{"compound": "perovskite SrVO3", "method": "AM05+U", "mean atomic volume [Å3/atom]": 11.5, "expt.": "volume = 11.33 Å³/atom (diffraction)"}
{"compound": "Cs2U2O7", "space_group": "C2/m", "system": "+2.25% biaxial strain in the (001) plane, other dimensions held", "method": "GGA-PBEsol", "min. optical phonon freq. at Γ (imag. as negative) [cm⁻¹]": 33.80, "average high-frequency dielectric constant": 3.995, "direction-averaged n(0)": 1.999}